Simulation summary

## orthorhombic TeO$_{2}$ in Fdd2, #43
HSE06, on the structure from r2SCAN results
HSE06 electronic dielectric constant: 4.21
observed: TeO2 (alpha, tetragonal paratellurite, P41212): electronic permittivity 5.38 (single crystal, along c, 300 K, FT-IR reflectance)

## monoclinic Si$_{15}$N$_{19}$ in C2/m, #12
DFT-r2SCAN results
heat of formation: -1.22 eV atom⁻¹

## rhombohedral Mg$_{3}$AlN$_{3}$ in R3m, #160, compare: mixture
DFT (LDA) results
calculated LDA band gap: 2.22 eV

## KCa7 in Fm-3m
DFT-r2SCAN results
atomic volume: 45.4 A^3/atom

## monoclinic KNb$_{3}$S$_{6}$ in P2$_{1}$/m, #11
DFT-r2SCAN results
calculated electronic band gap: 0.00 eV

## trigonal Mg$_{3}$Nb$_{6}$O$_{11}$ in P$\bar{3}$m1, #164
DFT-r2SCAN results
heat of formation: -2.68 eV atom⁻¹

## cubic CaCl$_{2}$ in Pa$\bar{3}$, #205
DFT-r2SCAN results
atomic volume: 25.9 A^3/atom
observed: CaCl2 (Pnnm): volume 28.09 Å³/atom (diffraction)

## monoclinic LaTiNbO$_{6}$ in Pc, #7
DFT-r2SCAN results
calculated electronic band gap: 3.40 eV